inverse spinel Fe₂NiO₄ (Imma, orthorhombic) was studied in optB88-vdW, where its volume per atom equals 10.2 Å^3/atom.
When V4Ba2Te3O18 (C2/c) is measured, the volume is 15.09 Å³/atom (293 K, diffraction). Within optB88-vdW, monoclinic V₄Ba₂Te₃O₁₈ (C2/c, monoclinic) is found to have a volume per atom of 15.1 Å^3/atom.
As measured, Fe7C3 (Pnma) has a volume of 9.31 Å³/atom (diffraction). Within r2SCAN, Fe7C3 (Pnma) is found to have a volume per atom of 9.1 Å^3/atom.
In the lab, ReK2H9 (P-62m) shows a volume of 12.23 Å³/atom (diffraction). hexagonal ReK₂H₉ (P6̄2m, hexagonal) was studied in HSE06+D3, where its volume per atom equals 11.2 Å^3/atom.
When PbTl4Te3 (I4/mcm) is measured, the volume is 31.96 Å³/atom (diffraction). Within vdW-DF3-opt2, tetragonal PbTl₄Te₃ (I4/mcm, tetragonal) is found to have a volume per atom of 32.5 Å^3/atom.
Experimentally, SrSeO4 (P21/c) has a volume of 14.52 Å³/atom (diffraction). Within LAK, monazite-type SrSeO₄ is found to have a volume per atom of 14.7 Å^3/atom.
monoclinic Na₆Si₃OS₈ (P2₁/c, monoclinic) was studied in MS2, where its volume per atom equals 21.8 Å^3/atom.
When Pd3P2S8 (P-3m1) is measured, the volume is 22.54 Å³/atom (diffraction). trigonal Pd₃P₂S₈ (P3̄m1, trigonal) was studied in BLYP (remark: it relaxed far from the starting structure), where its volume per atom equals 55.6 Å^3/atom.
Measurements on W (Im-3m) find a volume of 15.85 Å³/atom (298 K, diffraction). Within LAK, W is found to have a volume per atom of 16.4 Å^3/atom.
As measured, In2O3 (Ia-3) has a volume of 12.94 Å³/atom (diffraction). bixbyite In₂O₃ (Ia3̄, cubic) was studied in vdW-DF-cx, where its volume per atom equals 13.2 Å^3/atom.
As measured, NaI (Fm-3m) has a volume of 33.90 Å³/atom (diffraction). NaI (Fm-3m) was studied in PBEsol, at 300 K with vibrations, on the crystal relaxed again in that, where its volume per atom equals 34.2 Å^3/atom.
Experiment gives WNa3O4Cl (P4/nmm) a volume of 16.83 Å³/atom (293 K, diffraction). tetragonal WNa₃O₄Cl (P4/nmm, tetragonal) was studied in r2SCAN+rVV10, where its volume per atom equals 16.1 Å^3/atom.
Sr(OH)2 (Pnma) was studied in RPBE (remark: it relaxed far from the starting structure), where its volume per atom equals 15.0 Å^3/atom.
orthorhombic Ga₂Ru (Fddd, orthorhombic) was studied in HSEsol, where its volume per atom equals 13.6 Å^3/atom.
Experiment gives VErO4 (I41/amd) a volume of 13.17 Å³/atom (diffraction). tetragonal VErO₄ (I4₁/amd, tetragonal) was studied in r2SCAN0, where its volume per atom equals 12.7 Å^3/atom.
Within BLYP, γ-Ge₃N₄ (Fd3̄m, cubic) is found to have a volume per atom of 10.6 Å^3/atom.
Measurements on CuSbS2 (Pnma) find a volume of 20.70 Å³/atom (diffraction). Within rev-vdW-DF2, chalcostibite CuSbS₂ is found to have a volume per atom of 20.9 Å^3/atom.
Experiment gives Pb3Sc5 (P63/mcm) a volume of 23.90 Å³/atom (diffraction). hexagonal Pb₃Sc₅ (P6₃/mcm, hexagonal) was studied in SCAN, where its volume per atom equals 23.9 Å^3/atom.
Experiment gives CaCO3 (Pnma) a volume of 12.53 Å³/atom (diffraction). Within r2SCAN0, aragonite CaCO3 (Pnma) is found to have a volume per atom of 11.1 Å^3/atom.
When TlAsSe2 (P21/c) is measured, the volume is 27.29 Å³/atom (293 K, diffraction). monoclinic TlAsSe₂ (P2₁/c, monoclinic) was studied in PBEsol, where its volume per atom equals 26.3 Å^3/atom.
When SnNiHf (F-43m) is measured, the volume is 18.76 Å³/atom (diffraction). half-Heusler SnNiHf (F4̄3m, cubic) was studied in PBE, where its volume per atom equals 19.1 Å^3/atom.
Within revTPSS, CsCl-type AlPd is found to have a volume per atom of 14.1 Å^3/atom.
Experiment gives RuAs2 (Pnnm) a volume of 16.61 Å³/atom (diffraction). Within optB88-vdW, marcasite-type RuAs₂ is found to have a volume per atom of 17.3 Å^3/atom.
When Na2Zn3Se4O12 (C2/c) is measured, the volume is 14.16 Å³/atom (293 K, diffraction). monoclinic Na₂Zn₃Se₄O₁₂ (C2/c, monoclinic) was studied in r2SCAN0, where its volume per atom equals 14.0 Å^3/atom.